First-principles data

Formula & Space group & Case & Theory & Remark & Result & expt. \\
\hline
VP2 & I4/mcm & - & r²SCAN & - & bulk modulus K 141 GPa & - \\
Ge2Si5H2 & Cm & (001) surface & r²SCAN+D4 & - & E_surf 0.03 J m⁻² & - \\
Pr4YPt2Bi & I4/mcm & - & r²SCAN & - & E_f -0.96 eV/atom & - \\
YOsIr & Imma & - & r²SCAN & - & average volume per atom 17.9 Å³/atom & - \\
(120)-oriented Ti3TaO3N surface & Amm2 & - & r²SCAN & - & E_surf 2.13 J m⁻² & - \\
InRuO4 & P21/c & - & HSE & - & theoretical smallest direct band-gap energy Eg,dir 1.90 eV & - \\
(110)-oriented MgPt surface & P4/mmm & - & r²SCAN & - & E_surf 1.61 J m⁻² & - \\
LiMg3Pt2Ga2 & P3m1 & - & r²SCAN & - & E_f -0.70 eV/atom & - \\
PrRuGe2 & Cmcm & - & r²SCAN & - & E_f -0.65 eV/atom & - \\
Sc4InN5 & R-3m & - & r²SCAN & - & D_calc 5.21 g/cc; atomization energy per atom 5.96 eV/atom & - \\
Ca4Y7Bi4NbS8 & P3m1 & (01-11) surface & r²SCAN & - & E_surf 0.50 J m⁻² & - \\
YCuI4 & C2/m & - & r²SCAN+D4 & - & G 8 GPa; elastic modulus (E) 21 GPa & - \\
Ni6OsZn & Fm-3m & point defect H_i & r²SCAN & - & binding energy of a single interstitial H atom -0.07 eV; volume occupied by a single inserted H atom 1.9 Å^3; total magnetic moment of the cell with one extra H atom relative to the pristine cell -1.01 Bohr magnetons; loss of net moment upon insertion of a single hydrogen atom 1.01 Bohr magnetons & - \\
Bi12In19IrO48 & R-3 & gap: own, wavelength: 589, thickness: 500 & r²SCAN with independent particles and r²SCANh's gap, at 589 nm & - & sub-direct-gap refractive index n(589 nm) 2.31; refractive-index anisotropy Δn at 589 nm (when below the direct energy gap) 0.002 & - \\
Ca4Y6ZnGe6 & P-31m & - & r²SCAN & - & total magnetic moment per atom 0.00 μB/atom & - \\
CsSr7Ni12 & P3m1 & - & r²SCAN+rVV10 & - & average volume per atom 25.2 Å³/atom & - \\
Be2GaPN4 & Pmn21 & - & HSE06 with spin-orbit coupling where it matters, over all directions & - & electron effective mass 0.40 m0 & - \\
Li11CuMo6O24 & P1 & - & HSE & - & E_f -2.12 eV/atom & - \\
KCuHfSe3 & Pnma & - & r²SCAN & - & theoretical E_gap 0.60 eV & KCuHfSe3 (P21/m): band gap 1.3 eV (powder, diffuse reflectance) \\
Na2NbI6 & R-3 & - & r²SCAN+rVV10 & - & E_f -0.94 eV/atom & - \\
PtTeO3 & C2/m & - & HSE06+D3 & - & average volume per atom 13.0 Å³/atom & - \\
TlSr2RhNb2O9 & P-3m1 & - & r²SCAN & - & E_f -2.54 eV/atom & - \\
YSc2Ge6SbTe12 & C2/m & (001) surface & r²SCAN+rVV10 & may be polar & E_surf 0.45 J m⁻² & - \\
Rb2ZrTe3 & P21/c & elements: metals & r²SCAN & - & lowest formation energy of an AB + BA antisite defect pair 1.72 eV & - \\